First-principles data

Task: estimate the r²SCAN+rVV10 result for tetragonal Ni17Ge4Se4 [P4mm].
Answer: atomic volume 12.7 Å³ per atom

Q: What does r2SCAN meta-GGA give for Sc4In3Al [P4/mmm]?
A: The atomic volume is 21.5 Å³ per atom.

Task: estimate the r2SCAN meta-GGA result for Y2MgPd2 [P4/mbm].
Answer: atomic volume 22.3 Å³ per atom

Measurements on C8H9NO3 (P-1) find a volume of 9.13 Å³/atom (150 K, diffraction).
Task: estimate the r²SCAN+rVV10 result for triclinic C8H9NO3 [P-1].
Answer: atomic volume 8.5 Å³ per atom

Task: estimate the r2SCAN meta-GGA result for tetragonal Zn9CuRu2 [P4/mmm].
Answer: atomic volume 13.4 Å³ per atom

In experiments on Sn2CeLi (Cmcm), the volume is 22.71 Å³/atom (diffraction).
Q: What does r2SCAN meta-GGA give for orthorhombic Sn2CeLi [Cmcm]?
A: The atomic volume is 24.8 Å³ per atom.

Task: estimate the r2SCAN meta-GGA result for orthorhombic Cu3Sr2Si [Pmm2].
Answer: atomic volume 22.5 Å³ per atom

Q: What does r2SCAN meta-GGA give for BaPd6Au6 [Immm]?
A: The atomic volume is 18.2 Å³ per atom.

Task: estimate the r²SCAN+rVV10 result for triclinic C16H12HgN6O4 [P-1].
Answer: atomic volume 10.4 Å³ per atom

Q: What does r2SCAN meta-GGA give for monoclinic LuRbP2O7 [P2_1/c]?
A: The atomic volume is 15.7 Å³ per atom.

Task: estimate the r²SCAN+rVV10 result for monoclinic UBr2F2 [C2/m].
Answer: atomic volume 26.2 Å³ per atom

Task: estimate the r2SCAN meta-GGA result for tetragonal La2CaSi2 [P4/mbm].
Answer: atomic volume 27.7 Å³ per atom

Q: What does r2SCAN meta-GGA give for orthorhombic Ga4AgIr [Cmmm]?
A: The atomic volume is 17.5 Å³ per atom.

Q: What does r2SCAN meta-GGA give for rhombohedral Pu3CoCs2O12 [R-3m]?
A: The atomic volume is 16.9 Å³ per atom.

Task: estimate the r2SCAN meta-GGA result for Nb5VW4 [P4/mmm].
Answer: atomic volume 16.7 Å³ per atom

Q: What does r2SCAN meta-GGA give for monoclinic TaCoTlS3 [P2_1/m]?
A: The atomic volume is 20.6 Å³ per atom.

Q: What does r2SCAN meta-GGA give for rhombohedral Al15Mg2La2 [R-3m]?
A: The atomic volume is 18.9 Å³ per atom.

Q: What does r2SCAN meta-GGA give for monoclinic Sn2CuPd [P2_1/m]?
A: The atomic volume is 18.7 Å³ per atom.

Q: What does r2SCAN meta-GGA give for tetragonal IrCo8 [I4/mmm]?
A: The atomic volume is 11.4 Å³ per atom.

Q: What does r²SCAN+rVV10 give for monoclinic ThPbLi2Se4 [P2/m]?
A: The atomic volume is 25.1 Å³ per atom.

Task: estimate the r2SCAN meta-GGA result for triclinic Cs2PdN2O4Cl2 [P-1].
Answer: atomic volume 24.4 Å³ per atom

Q: What does r2SCAN meta-GGA give for orthorhombic Pd4Ce2LaGe2Si2 [Immm]?
A: The atomic volume is 20.5 Å³ per atom.

Q: What does r2SCAN meta-GGA give for orthorhombic Cu2Pt3Fe3 [Immm]?
A: The atomic volume is 13.3 Å³ per atom.

Task: estimate the r2SCAN meta-GGA result for triclinic TiAgO3 [P-1].
Answer: atomic volume 12.4 Å³ per atom

Q: What does r2SCAN meta-GGA give for orthorhombic Zn10Cu2Hf [Fmmm]?
A: The atomic volume is 14.0 Å³ per atom.

Task: estimate the r²SCAN+rVV10 result for rhombohedral GaBa [R-3m].
Answer: atomic volume 38.6 Å³ per atom

Q: What does r2SCAN meta-GGA give for MgTiPdIn [P4mm]?
A: The atomic volume is 18.2 Å³ per atom.

Task: estimate the r2SCAN meta-GGA result for tetragonal PdFeHf4 [P4/mcc].
Answer: atomic volume 18.9 Å³ per atom

Task: estimate the r2SCAN meta-GGA result for tetragonal SnBaRb2O4 [I-4].
Answer: atomic volume 22.9 Å³ per atom

Task: estimate the r2SCAN meta-GGA result for cubic Ag7Se [Fm-3m].
Answer: atomic volume 17.9 Å³ per atom

Q: What does r2SCAN meta-GGA give for monoclinic WVTa3 [C2/m]?
A: The atomic volume is 16.9 Å³ per atom.

Task: estimate the r2SCAN meta-GGA result for orthorhombic Sn2Sc5Ge2 [Cmce].
Answer: atomic volume 22.0 Å³ per atom